Calculated properties

Task: estimate the PET-OMat-S (machine-learned potential) result for NiRu4 (I4/mmm).
Answer: average volume per atom 13.3 Å3/atom

Task: estimate the PET-OMat-S (machine-learned potential) result for ordered Ga0.2Al0.8N (I-4).
Answer: average volume per atom 10.9 Å3/atom

Q: What does r²SCAN give for GaSeS (P1)?
A: The average volume per atom is 24.4 Å3/atom.

Task: estimate the r²SCAN result for Pb3SnSe2Te2 (P4mm).
Answer: average volume per atom 32.1 Å3/atom

Task: estimate the r²SCAN result for Mg2Ni2Si3 (C2/m) (-2% uniaxial deformation along [100]).
Answer: average volume per atom 13.7 Å3/atom

Q: What does HSE give for FeSi2 (Cmce) (-3% biaxial strain in the (010) plane)?
A: The average volume per atom is 11.5 Å3/atom.
In the lab, unstrained FeSi2 (Cmce) shows a volume of 12.54 Å³/atom (diffraction).

Task: estimate the N12 result for La2PtAs2 (P63/mmc) (biaxial ε∥ = -3%, (0001) plane).
Answer: average volume per atom 23.8 Å3/atom

Task: estimate the r2SCAN+rVV10 result for TiMo2Ni (R-3m).
Answer: average volume per atom 14.6 Å3/atom

Q: What does rev-vdW-DF2 give for Bi2Se3 (C2/m) (at 3 GPa)?
A: The average volume per atom is 26.2 Å3/atom.
In experiments on Bi2Se3 (R-3m) at ambient pressure, the volume is 28.38 Å³/atom (diffraction).

Q: What does LDA give for L12 VRh3 (biaxial ε∥ = +0.8%, (111) plane)?
A: The average volume per atom is 13.1 Å3/atom.
Measurements on unstrained VRh3 (Pm-3m) find a volume of 13.66 Å³/atom (diffraction).

Task: estimate the GGA-PBEsol result for AlV4Mo5 (P4/mmm).
Answer: average volume per atom 14.2 Å3/atom

Task: estimate the HSE result for InAlPSb (P21/m) (biaxial ε∥ = +1%, (001) plane).
Answer: average volume per atom 23.0 Å3/atom

Task: estimate the GGA-PBEsol result for NdZnIn3 (I4mm).
Answer: average volume per atom 23.9 Å3/atom

Q: What does r2SCAN+D3(BJ) give for Sn2SSe3 (Cm) (Cm order with 46% unlike pairs)?
A: The average volume per atom is 32.1 Å3/atom.

Q: What does BLYP give for Hf2PdSb3 (P-4m2)?
A: The average volume per atom is 23.9 Å3/atom.

Task: estimate the r²SCAN result for La2Pd4GaAl3 (P-4m2) (-1.2% uniaxial deformation along [001]).
Answer: average volume per atom 19.7 Å3/atom